Within r²SCAN, SrO2 (I4/mmm) is found to have a maximum zone-center phonon frequency without the nonanalytic correction of 928 cm^-1, a dS/dΩ of the strongest Raman line within 120–400 cm⁻¹ of 0.0 10⁻⁹ per cm and steradian and a total Raman efficiency S_tot in the 120–400 cm⁻¹ window without LO lines of 0.0 10⁻⁹ per cm and steradian. Measurements on it find a highest zone-centre phonon of 865 cm⁻¹ (powder, Raman).